Compound & Space group & System & Theory & Remark & Result & expt. \\
\hline
Mg$_{2}$TeSe & R3m & (11$\bar{2}$0) facet & r2SCAN & - & γ$_{surf}$ 0.40 J/m2 & - \\
CeSiO & R$\bar{3}$m & - & r2SCAN & - & ρ 5.47 g/cm3; ΔE vs. competing phases 25 meV atom⁻¹; crystal binding energy relative to isolated atoms 6.08 eV atom⁻¹; DOS at E$_{F}$ 0.41 per eV per atom & - \\
ZrMoO$_{4}$ & I4$_{1}$/amd & - & HSEsol & - & theoretical direct gap E$_{g}$^dir 3.01 eV; ρ 6.86 g/cm3; ΔE vs. competing phases 79 meV atom⁻¹ & - \\
Tl$_{2}$SnO$_{3}$ & Pnma & - & r2SCAN & - & theoretical direct gap E$_{g}$^dir 1.76 eV & - \\
Zr2InC MAX phase & P63/mmc & - & r2SCAN & - & ρ 6.98 g/cm3; ΔE vs. competing phases -36 meV atom⁻¹; crystal binding energy relative to isolated atoms 6.18 eV atom⁻¹; DOS at E$_{F}$ 0.26 per eV per atom & density 7.1 g/cm³ \\
312 MAX phase Ti$_{3}$GeC$_{2}$ & - & - & PBEsol & - & area-weighted mean surface energy from the Wulff construction 2.44 J/m2; Wulff area ratio A$_{hkl}$/A$_{total}$ for the dominant form 44 %; Wulff shape flatness 1; elongation ratio of the Wulff shape 1.26; equilibrium morphology sphericity 0.93; nanoparticle formation energy (size 5 nm) -0.696 eV atom⁻¹ & - \\
HfVMo & Imma & - & r2SCAN & 79% if the elements aren't told apart & Wulff area ratio A$_{hkl}$/A$_{total}$ for the dominant form 30 % & - \\
ScPd$_{6}$Sn & P4/mmm & - & r2SCAN & - & ρ 10.51 g/cm3; ΔE vs. competing phases 1 meV atom⁻¹; crystal binding energy relative to isolated atoms 4.67 eV atom⁻¹; DOS at E$_{F}$ 0.30 per eV per atom & - \\
germanous oxide (GeO) & P2$_{1}$2$_{1}$2$_{1}$ & $\mathrm{Ga_{i}}$ & the study of a defect (r2SCAN, against HSE06's band edges) & - & E$_{f}$(defect) at E$_{F}$ = (E$_{V}$ + E$_{C}$)/2 for the most favorable chemical potentials 3.04 eV; formation energy of the interstitial with the Fermi level at midgap, referenced to the pure element 1.92 eV & - \\
tausonite (strontium titanium trioxide) & - & - & r2SCAN+U & - & ρ 5.09 g/cm3; ΔE vs. competing phases -47 meV atom⁻¹ & density 5110 kg/m³ (298 K) \\
BaNb7O9 & P4/mmm & interstitial He & r2SCAN & - & binding energy of an extra helium atom to the host lattice -1.15 eV; lattice volume expansion due to a single helium interstitial 1.9 Å³; difference in total cell magnetic moment (with minus without one interstitial He atom) 0.00 μ_B & - \\
Sc$_{2}$SnTe & Cmcm & - & r2SCAN+rVV10 & - & ρ 5.74 g/cm3; ΔE vs. competing phases 41 meV atom⁻¹; crystal binding energy relative to isolated atoms 4.60 eV atom⁻¹; DOS at E$_{F}$ 0.50 per eV per atom & - \\
TlTaS$_{3}$ & Pnma & - & r2SCAN+rVV10 & - & average volume per atom 23.0 Å³ per atom & volume 22.97 Å³/atom (diffraction) \\
UPtZn & Pnma & (210) facet & r2SCAN & - & work function φ 3.48 eV & - \\
VCo$_{2}$B$_{4}$ & Immm & (114) facet, non-spin-polarized & r2SCAN & - & work function φ 4.80 eV & - \\
Sr2Cr3As2O2 & I4/mmm & (105) surface & r2SCAN+rVV10 & - & γ$_{surf}$ 1.24 J/m2 & - \\
BiSc4Te3 & I4/mmm & - & PBEsol & - & average volume per atom 24.9 Å³ per atom & - \\
Ca$_{2}$HgZn$_{2}$Se$_{5}$ & I$\bar{4}$m2 & - & r2SCAN+rVV10 & - & ρ 4.75 g/cm3; ΔE vs. competing phases 194 meV atom⁻¹; crystal binding energy relative to isolated atoms 3.32 eV atom⁻¹ & - \\
LaPd$_{4}$Si$_{2}$ & P4$_{2}$/mnm & - & r2SCAN & - & net magnetization 0.00 μB per atom & - \\
silver sesquioxide (Ag$_{2}$O$_{3}$) & Fdd2 & - & the study of doping limits (r2SCAN, against HSE06's band edges) & - & n-type dopability limit below the conduction-band minimum (CBM) -1.314 eV; p-type doping limit relative to the valence band maximum 0.69 eV & - \\
Cu$_{6}$TiVSe$_{8}$ & F$\bar{4}$3m & (311) facet & r2SCAN & - & γ$_{surf}$ 0.53 J/m2 & - \\
(XeF2)8(PF5)(IF5)7 & I4 & (103) surface & r2SCAN+rVV10 & perhaps lowered by a distortion & γ$_{surf}$ 0.15 J/m2 & - \\
Mn$_{2}$Si & I4/mmm & - & r2SCAN & - & rigidity modulus 90 GPa; modulus of elasticity in tension 215 GPa & - \\
BaGd$_{2}$NiO$_{5}$ & Immm & - & HSE06 & - & net magnetization 0.00 μB per atom & - \\
V3B2 & P4/mbm & (201) surface & r2SCAN & - & γ$_{surf}$ 3.49 J/m2 & - \\
FeIr$_{2}$ & Immm & $\mathrm{C_{i}}$ & r2SCAN & - & binding energy of an extra carbon atom to the host lattice -1.75 eV; lattice volume expansion due to a single carbon interstitial 8.3 Å³; difference in total cell magnetic moment (with minus without one interstitial C atom) 1.64 μ_B & - \\
BaSc$_{2}$O$_{4}$ & C2/c & - & r2SCAN & - & average volume per atom 14.0 Å³ per atom & volume 14.01 Å³/atom (diffraction) \\
Ag$_{2}$Cd$_{3}$ & C2/m & (11$\bar{2}$) facet & r2SCAN & - & E$_{ads}$(H) from r2SCAN 0.163 eV; r²SCAN adsorption energy of CO -0.08 eV; ΔE(H*) − ΔE(CO*) computed with r2SCAN 0.24 eV & - \\
wurtzite carborundum & - & non-spin-polarized & r2SCAN & - & formation energy from the elements -0.29 eV atom⁻¹ & SiC (phase not stated): formation enthalpy -65.3 kJ/mol (298 K) \\
Zr8O2N & P-3m1 & - & r2SCAN & - & ρ 6.31 g/cm3; ΔE vs. competing phases 94 meV atom⁻¹; crystal binding energy relative to isolated atoms 6.48 eV atom⁻¹; DOS at E$_{F}$ 0.80 per eV per atom & - \\
Sr$_{3}$Ga$_{2}$O$_{6}$ & I4/mmm & $\mathrm{Mg_{Ga}}$ & the study of a defect (r2SCAN, against HSE06's band edges, with one trapped carrier's self-interaction removed) & - & E$_{f}$(defect) at E$_{F}$ = (E$_{V}$ + E$_{C}$)/2 for the most favorable chemical potentials 0.04 eV & - \\
ZrTaN & P4/nmm & (001) surface & RPBE & - & O adsorption energy (RPBE) -0.01 eV; DFT-RPBE CO adsorption energy -0.63 eV; ΔE_O* − ΔE_CO* from RPBE 0.61 eV & - \\